DFT results

| Compound | Space group | System | Functional | Remark | Highest phonon wavenumber at q = 0 (without LO–TO splitting) [cm-1] | experiment |
|---|---|---|---|---|---|---|
| In2SbGaAlAs5 | Cm | - | r²SCAN | without LO-TO splitting | 349 | - |
| MgO (magnesium oxide) | P3m1 | - | r²SCAN | without LO-TO splitting | 685 | MgO (rocksalt, Fm-3m): highest zone-centre phonon 396 cm⁻¹ (single crystal, 300 K, infrared spectroscopic ellipsometry) |
| PtAu | Pm-3m | - | AM05 | without LO-TO splitting | 161 | - |
| B1 scandium nitride | - | +1.5% isotropic strain within the (110) plane | optB88-vdW | without LO-TO splitting | 274 | ScN (Fm-3m): highest zone-centre phonon 340.7 cm⁻¹ (film, spectroscopic ellipsometry) |
| In4As3Bi | P-43m | - | PET-OMAD-S (machine-learned potential) | without LO-TO splitting | 199 | - |
| KNa2P | Pmmn | biaxially strained by +1.5% in the (001) plane, cell otherwise fixed | r²SCAN | without LO-TO splitting | 229 | - |
| AgF (silver(I) fluoride) | P63/mmc | biaxially strained by +2.4% in the (0001) plane, cell otherwise fixed | PBEsol | without LO-TO splitting | 303 | - |
| ZrN (zirconium nitride) | P-62m | biaxially strained by +2.4% in the (0001) plane, cell otherwise fixed | r²SCAN | without LO-TO splitting | 627 | - |
| TiMo2Mn | F-43m | on the lattice of WMo2Mn | HSE06 | without LO-TO splitting | 290 | - |
| B2Ga2Al3P7 | R3m | - | GFN1-xTB (tight binding) | without LO-TO splitting | 650 | - |
| CsCl-type cobalt monosilicide | - | -2.25% isotropic strain within the (001) plane | LDA | without LO-TO splitting | 300 | unstrained CoSi (P213): highest zone-centre phonon 420 cm⁻¹ (single crystal, infrared reflectivity) |
| Li2BaCaSb2 | P-3m1 | - | PET-OMAD-S+D3(BJ) (machine-learned potential) | without LO-TO splitting | 385 | - |
| LaAgSb2 | P4/nmm | - | PBEsol | without LO-TO splitting | 160 | highest zone-centre phonon 151 cm⁻¹ (single crystal, 295 K, Raman) |
| TiCo4Al3 | I4/mmm | - | PET-OMat-S (machine-learned potential) | without LO-TO splitting | 376 | - |
| Rb3KO2 | P-4m2 | - | PET-OMat-S (machine-learned potential) | without LO-TO splitting | 271 | - |
| Nb2V3Fe | R-3m | +1.5% isotropic strain within the (0001) plane | HSE06 | without LO-TO splitting | 416 | - |
| MoAs2 | P-6m2 | on the lattice of CrAs2 | HSE06 | without LO-TO splitting | 416 | - |
| Sr2MgAg | P4mm | - | PBEsol | without LO-TO splitting | 203 | - |
| chalcopyrite CdSnAs2 | I-42d | -0.5% biaxial strain in the (100) plane | r²SCAN | without LO-TO splitting | 228 | - |
| SnBr2I2 | C2/c | at 3 GPa | SevenNet-0+D3(BJ) (machine-learned potential) | without LO-TO splitting | 253 | - |
| Zn3PCl3 | Pm | - | PET-OMat-S (machine-learned potential) | without LO-TO splitting | 394 | - |
| Ru3PtGeSi3 | P4mm | - | PET-MAD-S 1.6 (machine-learned potential) | without LO-TO splitting | 393 | - |
| Sn7Ge | I-42m | - | PET-OMAD-S (machine-learned potential) | without LO-TO splitting | 154 | - |
| K4SiGeSb4 | I222 | - | LDA | without LO-TO splitting | 335 | - |